Experiment gives CsNbB2O6 (Pmn21) a volume of 14.58 Å³/atom (diffraction). B3LYP gives CsNbB₂O₆ in Pmn2₁, No. 31 a volume of 15.3 Å3/atom.
rVV10 predicts that lacunar spinel AlV₄S₈ in F4̄3m, No. 216 has a computed VBM–CBM gap of 0.00 eV.
HSEsol predicts that ErPO4 in I41/amd has a NAC-corrected ω_max at Γ of 1225 cm⁻¹.
r2SCAN+D3 gives α-WB in I4₁/amd, No. 141 an elastic constant C33 of 637 GPa, an elastic constant C44 of 251 GPa and an elastic constant C66 of 280 GPa.
In the lab, BaV2O5(SeO3) (Pnma) shows a band gap of 2.13 eV (powder, UV-vis diffuse reflectance). r2SCANh gives BaV₂O₅(SeO₃) in Pnma, No. 62 a computed VBM–CBM gap of 2.98 eV.
DFT (PBE) gives beta-Nb₃Br₈ a NAC-corrected ω_max at Γ of 295 cm⁻¹.
Experimentally, Ba8Sn4S15 (Pca21) has a band gap of 2.31 eV (orthorhombic). HSE06+D3 gives Ba₈Sn₄S₁₅ in Pca2₁, No. 29 a computed VBM–CBM gap of 2.83 eV.
BLYP gives BaPd(IO₃)₄ in P1, No. 1 a unit-cell parameter a of 6.259 angstrom, a unit-cell parameter b of 7.741 angstrom, a c-axis length of 8.442 angstrom, a lattice angle α of 105.55 °, a lattice parameter β of 96.06 ° and a γ of 112.20 °.
Experimentally, BaF2 (Fm-3m) has a volume of 19.86 Å³/atom (diffraction). optB88-vdW gives cubic BaF₂ in Fm3̄m, No. 225 a volume of 19.8 Å3/atom.
When PbFe12O19 (P63/mmc) is measured, a = 5.877, c = 23.02 Å (magnetoplumbite (M-type), 298 K). r2SCAN+D4 gives PbFe₁₂O₁₉ in P6₃/mmc, No. 194 a unit-cell parameter a of 5.878 angstrom and a c-axis length of 22.921 angstrom.
Experiment gives MnWO4 (P2/c) a formation enthalpy of -1305 kJ/mol (monoclinic, 298 K). LAK gives MnWO₄ in P2/c, No. 13 a heat of formation of -2.42 eV per atom.
Experimentally, LaSb (Fm-3m) has a band gap of 0 eV (NaCl type, a metal, no gap). HSE06 hybrid DFT predicts that B1 LaSb has a computed VBM–CBM gap of 0.00 eV.
In the lab, BaMoO4 (I41/a) shows a volume of 16.67 Å³/atom (298 K, diffraction). BEEF-vdW predicts that scheelite-type BaMoO₄ in I4₁/a, No. 88 has a volume of 17.6 Å3/atom.
In experiments on InCl3 (C2/m), a = 6.415, b = 11.09, c = 6.292 Å (229.99 K, X-ray diffraction, on the paper's own axes). HSEsol predicts that InCl₃ in C2/m, No. 12 has a unit-cell parameter a of 6.431 angstrom, a unit-cell parameter b of 11.133 angstrom, a c-axis length of 6.704 angstrom and a lattice parameter β of 107.20 °.
Measurements on Dy4GaSbS9 (Aea2) find a band gap of 2.58 eV (orthorhombic). B3LYP predicts that Dy₄GaSbS₉ in Aea2, No. 41 (at the r²SCAN equilibrium geometry) (remark: 4f levels left out) has a computed smallest valence-to-conduction band separation at the same k-point of 3.59 eV.
r2SCAN0 gives La₃CuO₂S₃ in Pnma, No. 62 a computed VBM–CBM gap of 2.76 eV.
Experiment gives TiS3 (P21/m) a band gap of 1.07 eV (optical absorption). r2SCANh gives TiS₃ in P2₁/m, No. 11 (using the r2SCAN-rVV10 relaxed structure) a computed smallest valence-to-conduction band separation at the same k-point of 1.09 eV.
r2SCAN meta-GGA gives Cs₂AgF₄ in Cmce, No. 64 a heat of formation of -2.31 eV per atom.
In experiments on LiAlSi2O6 (C2/c), a = 9.466, b = 8.394, c = 5.22 Å (295 K, synchrotron powder XRD, on the paper's own axes). optB88-vdW gives LiAlSi₂O₆ in C2/c, No. 15 a unit-cell parameter a of 9.566 angstrom, a unit-cell parameter b of 8.422 angstrom, a c-axis length of 5.255 angstrom and a lattice parameter β of 110.47 °.
Measurements on Li (Im-3m) find a volume of 21.61 Å³/atom (293 K, diffraction). SCAN gives body-centered cubic Li a volume of 20.9 Å3/atom.
BLYP gives CuSiO₃·H₂O in R3̄, No. 148 a compression modulus of 84 GPa.
r2SCAN0 predicts that Ca₄GdO(BO₃)₃ in Cm, No. 8 has a heat of formation of -3.25 eV per atom.
revPBE gives Zn₄Si₂O₇(OH)₂·H₂O in Imm2, No. 44 a computed smallest valence-to-conduction band separation at the same k-point of 3.41 eV.
r2SCAN meta-GGA predicts that full-Heusler LiPd₂Ge has a heat of formation of -0.58 eV per atom.